Calculated properties

With MACE-MPA-0 (machine-learned potential), we obtain for LaSc2Si4 (Immm) an average volume per atom of 19.5 Å³ per atom. Calculations on CoCuSn<sub>3</sub> (No. 186) with vdW-DF-C09 yield an average volume per atom of 19.4 Å³ per atom. With PBEsol, we obtain for Ta3Pd2 (I4/mmm) (+3% biaxial strain in the (100) plane) an average volume per atom of 16.6 Å³ per atom. Calculations on Hf<sub>2</sub>Zr<sub>7</sub>C<sub>6</sub> (No. 1) with PET-OMAD-S (machine-learned potential) yield an average volume per atom of 15.2 Å³ per atom. Calculations on Rb<sub>2</sub>SrSn<sub>2</sub>Te<sub>4</sub> (No. 12) with HSE06 yield an average volume per atom of 39.4 Å³ per atom. With r²SCAN+rVV10, we obtain for ordered MoS<sub>0.5</sub>Se<sub>1.5</sub> (No. 8) (under 0.5 GPa) an average volume per atom of 20.5 Å³ per atom. Calculations on ScZr2Au3Al3 (Amm2) (+1% biaxial strain in the (001) plane) with MACE-MPA-0 (machine-learned potential) yield an average volume per atom of 19.0 Å³ per atom. With HSE06, we obtain for MgZrF<sub>6</sub> (No. 123) (P4/mmm ordering, 67% unlike pairs) an average volume per atom of 16.3 Å³ per atom. With EAM (force field), we obtain for Ag<sub>7</sub>Al<sub>3</sub> (No. 12) an average volume per atom of 16.8 Å³ per atom. Calculations on PbHfO<sub>3</sub> (No. 99) with PET-OMAD-S (machine-learned potential) yield an average volume per atom of 14.0 Å³ per atom. Experiment gives PbHfO3 (Pbam) a volume of 14.12 Å³/atom (diffraction). Calculations on BaLaCuS<sub>2</sub>Se (No. 63) with SevenNet-l3i5 (machine-learned potential) yield an average volume per atom of 26.9 Å³ per atom. With r2SCAN, we obtain for RuSi (No. 129) an average volume per atom of 13.2 Å³ per atom. With PBEsol, we obtain for Co<sub>4</sub>ZnSi<sub>3</sub> (No. 146) an average volume per atom of 10.9 Å³ per atom. Calculations on CTe<sub>2</sub> (No. 136) (under 1 GPa) with LDA yield an average volume per atom of 28.2 Å³ per atom. Calculations on 1T-NbS<sub>2</sub> (No. 164) with r²SCAN+D3(BJ) yield an average volume per atom of 19.2 Å³ per atom. With r²SCANh, we obtain for LiUO3 (R-3c) an average volume per atom of 12.7 Å³ per atom. Calculations on InGaV<sub>2</sub>O<sub>8</sub> (No. 2) with PET-OMAD-S (machine-learned potential) yield an average volume per atom of 10.4 Å³ per atom. Calculations on Ge<sub>3</sub>Sn<sub>8</sub>C (No. 156) (ε<sub>biax</sub> = -1.5% in the (0001) plane) with PBEsol yield an average volume per atom of 27.9 Å³ per atom. With PBEsol, we obtain for wurtz-stannite Cu<sub>2</sub>ZnGeSe<sub>4</sub> an average volume per atom of 21.5 Å³ per atom. In the lab, Cu2ZnGeSe4 (I-42m) shows a volume of 21.73 Å³/atom (diffraction). Calculations on Ca<sub>7</sub>Bi<sub>3</sub>O<sub>2</sub> (No. 139) (ε<sub>biax</sub> = +1.6% in the (001) plane) with PET-OMat-S (machine-learned potential) yield an average volume per atom of 26.1 Å³ per atom. Calculations on ordered Rb<sub>0.5</sub>K<sub>2.5</sub>As (No. 156) with LDA yield an average volume per atom of 34.5 Å³ per atom. Calculations on MgCr5O8 (F-43m) with PBEsol yield an average volume per atom of 10.4 Å³ per atom. Calculations on BaCdAsF (No. 129) with SevenNet-0 (machine-learned potential) yield an average volume per atom of 24.2 Å³ per atom. Calculations on Ti<sub>2</sub>V<sub>3</sub>Fe (No. 166) with optB88-vdW yield an average volume per atom of 14.1 Å³ per atom. Calculations on ZnWSe4 (Cc) with PET-OMAD-S (machine-learned potential) yield an average volume per atom of 22.3 Å³ per atom. Calculations on Cd7BeS6Se2 (P3m1) (-2% biaxial strain in the (11-20) plane) with MACE-MPA-0 (machine-learned potential) yield an average volume per atom of 25.2 Å³ per atom. Calculations on Hf<sub>5</sub>Pd (No. 65) with r2SCAN yield an average volume per atom of 20.6 Å³ per atom. Calculations on Co<sub>7</sub>Ir (No. 123) with PET-OMat-S (machine-learned potential) yield an average volume per atom of 11.6 Å³ per atom. With PET-OMAD-S+D3(BJ) (machine-learned potential), we obtain for Cd<sub>6</sub>S<sub>2</sub>SeTe<sub>3</sub> (No. 8) (ε<sub>biax</sub> = +2% in the (001) plane) an average volume per atom of 29.1 Å³ per atom. Calculations on Ba<sub>2</sub>CaF<sub>6</sub> (No. 139) with PBEsol yield an average volume per atom of 16.7 Å³ per atom. With r2SCAN, we obtain for In<sub>4</sub>GaP<sub>4</sub>Bi (No. 160) an average volume per atom of 26.8 Å³ per atom. With r²SCAN+D4, we obtain for C<sub>6</sub>H<sub>4</sub>N<sub>2</sub>O (No. 14) (under 1 GPa) an average volume per atom of 9.6 Å³ per atom. As measured, C6H4N2O (P21/c) at ambient pressure has a volume of 10.66 Å³/atom (295 K, diffraction).